Simulation summary

Crystal; Space group; Theory; Result; measured
Co₄TiSc₃; Im-3m, #229; PBEsol, quasi-harmonic to first order; "mean linear thermal expansion at 300 K by PBEsol 8.8 10⁻⁶/K; mean linear thermal expansion from 300 to 1000 K by PBEsol 8.8 10⁻⁶/K; mean Grüneisen parameter at 300 K by PBEsol 1.28; thermal pressure coefficient at 300 K by PBEsol 3.57 MPa/K"; -
calcite lutetium orthoborate; R-3c, #167; PBEsol, quasi-harmonic to first order; "mean linear thermal expansion at 300 K by PBEsol 3.5 10⁻⁶/K; mean linear thermal expansion from 300 to 1000 K by PBEsol 4.6 10⁻⁶/K; mean Grüneisen parameter at 300 K by PBEsol 0.63; thermal pressure coefficient at 300 K by PBEsol 1.54 MPa/K; thermal expansion along a at 300 K by PBEsol -1 10⁻⁶/K; thermal expansion along b at 300 K by PBEsol -1 10⁻⁶/K"; linear thermal expansion coefficient 1.5 10⁻⁶/K (calcite, along a), linear thermal expansion coefficient -0.33 10⁻⁶/K (in the basal plane, 293 K, high-temperature powder XRD)
Al₂NiMn; P4/mmm, #123; PBEsol, quasi-harmonic to first order; "mean linear thermal expansion at 300 K by PBEsol 10.4 10⁻⁶/K; mean linear thermal expansion from 300 to 1000 K by PBEsol 11.5 10⁻⁶/K; mean Grüneisen parameter at 300 K by PBEsol 1.56; thermal pressure coefficient at 300 K by PBEsol 4.72 MPa/K"; -
zinc orthosilicate phase II; -; PBEsol, quasi-harmonic to first order; "mean linear thermal expansion at 300 K by PBEsol 2.2 10⁻⁶/K; mean linear thermal expansion from 300 to 1000 K by PBEsol 3.7 10⁻⁶/K; mean Grüneisen parameter at 300 K by PBEsol 0.36; thermal pressure coefficient at 300 K by PBEsol 0.93 MPa/K"; "Zn2SiO4 (R-3): linear thermal expansion coefficient 2.95 10⁻⁶/K (298 to 773 K); Zn2SiO4 (willemite, R-3): Grüneisen parameter 0.52 (high-temperature limit, thermal expansion)"
Zn₂Ni; Cmcm, #63; PBEsol, quasi-harmonic to first order; "mean linear thermal expansion at 300 K by PBEsol 16.1 10⁻⁶/K; mean Grüneisen parameter at 300 K by PBEsol 2.10; thermal pressure coefficient at 300 K by PBEsol 6.84 MPa/K; thermal expansion along a at 300 K by PBEsol 7.4 10⁻⁶/K; thermal expansion along b at 300 K by PBEsol 20.3 10⁻⁶/K; thermal expansion along c at 300 K by PBEsol 20.6 10⁻⁶/K"; -
ThYB₅; P2₁/c, #14; PBEsol, quasi-harmonic to first order; "mean linear thermal expansion at 300 K by PBEsol 5.6 10⁻⁶/K; mean linear thermal expansion from 300 to 1000 K by PBEsol 7.3 10⁻⁶/K; mean Grüneisen parameter at 300 K by PBEsol 1.08; thermal pressure coefficient at 300 K by PBEsol 2.33 MPa/K"; -
Al₆Ga₆Tb₄Li; Im-3m, #229; PBEsol, quasi-harmonic to first order; "mean linear thermal expansion at 300 K by PBEsol 15.3 10⁻⁶/K; mean linear thermal expansion from 300 to 1000 K by PBEsol 16.3 10⁻⁶/K; mean Grüneisen parameter at 300 K by PBEsol 1.59; thermal pressure coefficient at 300 K by PBEsol 3.32 MPa/K"; -
Nd4Zn12PbSnGe4; Pmm2; PBEsol, quasi-harmonic to first order; "mean linear thermal expansion at 300 K by PBEsol 18.5 10⁻⁶/K; mean Grüneisen parameter at 300 K by PBEsol 2.09; thermal pressure coefficient at 300 K by PBEsol 4.39 MPa/K"; -
orthorhombic calcium manganese oxide; -; PBEsol, quasi-harmonic to first order; "mean linear thermal expansion at 300 K by PBEsol 8.9 10⁻⁶/K; mean linear thermal expansion from 300 to 1000 K by PBEsol 10.7 10⁻⁶/K; mean Grüneisen parameter at 300 K by PBEsol 1.59; thermal pressure coefficient at 300 K by PBEsol 5.05 MPa/K"; linear thermal expansion coefficient 15.6 10⁻⁶/K (300 to 773 K, optical shadow method)